Task: estimate the HSE06, on the structure from r2SCAN+U result for MnNbCl6 (manganese niobium chloride) in R-3, rhombohedral.
Answer: optical permittivity ε_opt 4.00

Task: estimate the r2SCAN+U+rVV10 result for CuMnO3F in C2/m, monoclinic.
Answer: mean atomic volume 9 Å³/atom

Q: What does DFT-r2SCAN give for Ho2MgGeO6 in P21/c, monoclinic?
A: The incompressibility is 186 GPa.

Q: What does G0W0 with spin-orbit coupling give for Rb2TiTeO6 in R3?
A: The calculated band-gap energy is 4.7 eV.

Q: What does r2SCAN+rVV10 give for the (102) surface of Zn2GeSe4 in I-4?
A: The E_surf is 0.7 J m-2.

Q: What does Boltzmann equation in r2SCAN+U, with Mg's mass set to 139 give for MgMo2O4 (magnesium molybdenum oxide) in Fd-3m, cubic (temperature: 300, grain: 50, mass of: Mg, mass: 139.0)?
A: The average phonon linewidth-to-frequency ratio at room temperature from the r2SCAN+U Boltzmann transport equation with the mass of one element modified is 0.59 %, the fraction of κ_L due to wave-like tunneling at room temperature from the r2SCAN+U Boltzmann transport equation with one element's atomic mass altered is 1.22 %, the four-phonon scattering fraction for heat-carrying phonons at room temperature (BTE, r2SCAN+U, one element's mass changed) is 15.8 % and the Λ_50 at room temperature (phonon BTE, r2SCAN+U, mass of one element changed) is 109.0 nm.

Task: estimate the linear response in r2SCAN result for the Mg-Cu-In compound MgCu4In in F-43m, cubic.
Answer: electron-phonon coupling parameter λ_el-ph 0.37

Task: estimate the r2SCAN+rVV10 result for the (0001) surface of GeSb2Te4 in R-3m.
Answer: ionization energy 5.0 eV

Task: estimate the DFT-r2SCAN result for YScO2(O2) in Cm, monoclinic.
Answer: static k value 13

Task: estimate the r2SCAN+rVV10 result for La3SbN2 in Pmmn, orthorhombic.
Answer: mean atomic volume 24 Å³/atom

Q: What does DFT-HSE06 give for LuGaN2 in Pna21?
A: The enthalpy of formation is -1.0 eV atom⁻¹.

Task: estimate the DFT-HSE06 result for Al2S3 in R-3c.
Answer: mean atomic volume 17 Å³/atom

Task: estimate the DFT-r2SCAN result for a (31-1) slab of ScTiN2 (scandium titanium nitride) in C2/m, monoclinic.
Answer: workfunction 2.4 eV

Q: What does DFT-r2SCAN give for a (100) slab of Nb-Ga compound Nb3Ga2 in P4/mbm, tetragonal?
A: The E_surf is 2.4 J m-2.

Task: estimate the DFT-r2SCAN result for A15 V3As in Pm-3n, cubic.
Answer: second-largest principal plasma energy ħω_p as a fraction of the largest 1, solar absorptivity of a planar surface 37 %, visible light transmission (VLT) at 10 nm film thickness 12 %, plasmonic figure of merit −ε′/ε″ at 633 nm 0.00, reflectivity at 633 nm 63 % and ΔR between polarizations at 633 nm 0 points

Q: What does DFT-HSE06 give for BaSn4O9 (barium tin oxide) in P321, trigonal?
A: The mean atomic volume is 16 Å³/atom.

Q: What does r2SCANh give for langasite-type La3Ga5SnO14?
A: The enthalpy of formation is -2.7 eV atom⁻¹.

Q: What does an independent-particle absorption spectrum (r2SCAN+U, shifted to HSE06's gap) give for crednerite CuMnO2 (gap: HSE06, wavelength: 589, thickness: 100)?
A: The calculated blueshift of the optical absorption onset from the electronic band gap is 0.44 eV, the refractive index at a wavelength of 589 nm is 2.63 and the optical anisotropy Δn (589 nm) is 0.549.

Task: estimate the DFT-r2SCAN result for the Ta-Al compound Ta11Al4 in P2/m, monoclinic.
Answer: modulus of rigidity 94 GPa and elastic modulus 241 GPa

Task: estimate the DFT-HSE06 result for PtSiSb in Pbca, orthorhombic.
Answer: calculated direct band gap 0.59 eV

Task: estimate the DFT-r2SCAN result for MnCoP2 in Pmc21.
Answer: modulus of rigidity 127 GPa and elastic modulus 302 GPa

Q: What does DFT-r2SCAN give for BaMg4Si3 (barium magnesium silicide) in P4/mmm, tetragonal?
A: The mean atomic volume is 23 Å³/atom.
When it is measured, the volume is 22.90 Å³/atom (293 K, diffraction).

Task: estimate the DFT-r2SCAN result for the Y-Ag compound Y3Ag in Pnma, orthorhombic.
Answer: net spin moment 0.0 μB/atom

Q: What does r2SCAN+rVV10 give for B20 RuGe in P213?
A: The incompressibility is 195 GPa.

Task: estimate the DFT-r2SCAN result for a (40-1) slab of Bi2WO6 (bismuth tungsten oxide) in C2/m, monoclinic.
Answer: E_surf 0.6 J m-2

Task: estimate the a model fitted to full electron-phonon transport (PBEsol, on bands fitted to HSE06's) result for rhombohedral CdSnO3 (carriers: holes).
Answer: peak directionally averaged thermoelectric power factor for holes, predicted by a model fit to full matrix elements 11 μW/(cm K²)

Q: What does r2SCAN, for the best-conducting or the mean polarisation give for Cu2TiAl in Fm-3m?
A: The photon energy for an interband contribution of 1 to the imaginary permittivity (light polarized along the best-conducting direction or polarization-averaged) is 0.33 eV.

Q: What does the Boltzmann equation for a metal (r2SCAN, scaled by Ziman's formula, with PBEsol's spin-orbit correction) give for the Th-Pt-Al compound ThPtAl6 in P4/mmm, tetragonal?
A: The phonon-limited resistivity at 77 K from the Ziman formula (r2SCAN, including any spin-orbit correction) is 4.39 uOhm cm.

Q: What does DFT-PBEsol give for Ta3Te2 (tantalum telluride) in I4/mmm, tetragonal?
A: The Allen–Dynes log-average phonon frequency (SOC included) is 12.4 meV, the λ_L (clean limit, with SOC) is 60 nm, the superconducting coherence length in the clean limit, including spin-orbit coupling is 747 nm and the twice the first moment of the Eliashberg function α²F(ω) with SOC is 94 meV².

Q: What does a fit to the RPA's screening (on r2SCAN's bands) give for La3BiO7 (lanthanum bismuth oxide) in Cmcm, orthorhombic?
A: The screening wave vector is 1.37 Å⁻¹.

Task: estimate the DD-RSH-CAM with spin-orbit coupling result for AgMg2AlTe4 (silver magnesium aluminum telluride) in I-42m, tetragonal.
Answer: calculated band-gap energy 3.0 eV

Task: estimate the DFT-HSE06 result for La2PtO4 in I4/mmm.
Answer: calculated direct band gap 2.27 eV